Computed values

Within r²SCAN, CsKI2O6 [#6] is found to have a V/N of 19 Å^3/atom.
The (10-10) face of BaSr2Ag6 [#191] (film thickness 14.2 Å) was studied in GGA-PBEsol, where its surface energy γ equals 0.8 J/m².
Within PBEsol+DMFT, Ni3Cu7 [#12] is found to have a calculated band-gap energy of 0.0 eV.
A La dopant on a Ba site in Ba3SrAs [#166] (substitution level 1/21) was studied in PET-MAD-S 1.6 (machine-learned potential), where its substitutional energy equals 0.2 eV.
The (100) surface of Li4CuNCl2 [Immm] (7.2 Å film) was studied in HSE, where its calculated minimum direct energy gap equals 1.685 eV.
Within HSE, FeSi-type RuSi [#198] is found to have a calculated widest DOS gap near the Fermi level EF of 0.765 eV and a calculated E_gap (HOMO-LUMO) of 0.765 eV. In the lab, it shows a band gap of 0.31 eV (activated resistivity).
Within r2SCAN+rVV10, an ultrathin sheet of SnGeSb4Te8 [#12] (number of layers: 2) is found to have an E_vac − E_CBM of 4.2 eV.
Within r²SCAN, Al2SiS [#122] is found to have a me* of 0.34 m₀.
BaSrZnAs2 [#36] was studied in HSE, where its calculated widest DOS gap near the Fermi level EF equals 1.108 eV and its calculated E_gap (HOMO-LUMO) equals 1.108 eV.
Within v2-sregTM, a Fe dopant on a Ga site in Nb2GaC MAX phase (12.5% Fe substitution) (remark: doubtful) is found to have a net spin magnetisation per cell of 2.573 Bohr magnetons.
Neutral Ru on the Al site (14-fold site) in RuRh2Al3 [#123] (pure-element reservoirs, 24-atom supercell) was studied in HSE (remark: doubtful: it includes the strain energy of another functional's geometry), where its energy of formation equals 3.5 eV.
Within r²SCAN, Co20Al3B6 [#225] is found to have an E_f of -0.2 eV atom⁻¹.
Within HSE, Gd substituting for Y in YSc2Pd4In [R-3m] (1 in 4) is found to have a N(E) within ~0.4 eV of EF of 0.463 states/eV per atom, a spin polarization around the Fermi energy of 0.18 %, a net spin magnetisation per cell of 7.459 Bohr magnetons and a highest spin magnetic moment among all atomic sites of 7.112 Bohr magnetons.
Within r²SCAN, Cr3CAs [#63] (remark: not the ground state) is found to have a calculated band-gap energy of 0.0 eV.
Within r²SCAN, TaNb3Co2Si4 [#5] is found to have an isotropic aggregate VS of 4.147 km/s and a Debye temperature from elastic constants of 568.6 K.
Within r²SCAN, ordered La2S0.5Se2.5 [#71] is found to have an a of 4.361 Å, a b of 8.117 Å and a unit-cell parameter c of 17.81 Å.
Within r²SCAN, NiFe [#160] is found to have a N(E) within ~0.4 eV of EF of 0.859 states/eV per atom, a spin polarization around the Fermi energy of -68.29 % and a highest spin magnetic moment among all atomic sites of 2.925 Bohr magnetons. Experiment gives Fe0.5Ni0.5 (alloy, Fm-3m) an ordered moment of 2.6 μB (for Fe, neutron diffraction and magnetometry).
Within HSE, the (001) face of IrAsTe [#14] (film thickness 6.2 Å) is found to have a work function Φ of 4.8 eV.
CaY3In8 [R3m] was studied in r²SCAN, where its calculated band-gap energy equals 0.0 eV.
Within GGA-PBEsol, neutral Zn on the Cu site (site 2 of 3) in Ca2Cu4ZnSi3 [#115] (30-atom supercell) is found to have a N(E) within ~0.4 eV of EF of 0.386 states/eV per atom.
Within PET-OMat-S (machine-learned potential), Ba6IrPt [R-3] is found to have a min. optical phonon freq. at Γ (imag. as negative) of 39.47 cm⁻¹.
A Co dopant on an Al site in Nb4AlC3 MAX phase (25% Co substitution) was studied in r²SCAN, where its N(E) within ~0.4 eV of EF equals 0.372 states/eV per atom, its spin polarization around the Fermi energy equals -5.31 %, its net spin magnetisation per cell equals 1.324 Bohr magnetons and its highest spin magnetic moment among all atomic sites equals 1.600 Bohr magnetons.
The (101) face of FeCo5 [#123] (film thickness 14.3 Å) was studied in GGA-PBEsol, where its surface energy γ equals 2.9 J/m².
A neutral vacant O site (site 3 of 4) in HfTiGe2O8 [#3] (pure-element reservoirs, 24-atom supercell) was studied in GGA-PBEsol, where its energy of formation equals 3.9 eV.
Within GGA-PBEsol, a C dopant on a N site (next to 2 In, 2 Sc and 2 Y) in Y2Sc3In3N8 [#115] (substitution level 1/16) is found to have a calculated E_gap (HOMO-LUMO) of 0.000 eV.
A neutral Sn vacancy (next to 3 S and 3 Se) in TaSn2S4Se2 [P1] (36-atom cell) was studied in HSEsol, where its N(E) within ~0.4 eV of EF equals 0.036 states/eV per atom.
Within HSE, Ag3CuZn12 [#123] is found to have a N(E) within ~0.4 eV of EF of 0.243 states/eV per atom.
A Pd dopant on a Ta site in Ta2O5 [#65] (25% Pd substitution) was studied in r²SCAN, where its net spin magnetisation per cell equals 1 Bohr magnetons and its highest spin magnetic moment among all atomic sites equals 0.287 Bohr magnetons.
A neutral Te vacancy in Y4GaTeSe2 [P2/m] (32-atom cell) was studied in HSE, where its N(E) within ~0.4 eV of EF equals 0.338 states/eV per atom.
Within GGA-PBEsol, an I dopant on a S site (next to 2 Ac, 1 La and 3 Rb) in Rb2AcLaS4 [#10] (substitution level 1/16) is found to have a substitutional energy of 1.5 eV.
Within GGA-PBEsol, a Pd dopant on a Ni site in Na2NiH4 [#139] (substitution level 1/9) is found to have a substitutional energy of -0.4 eV.
Within r²SCAN, a neutral Na vacancy in a sheet of NaTaOCl4 (28-atom cell) is found to have a work function Φ of 8.2 eV.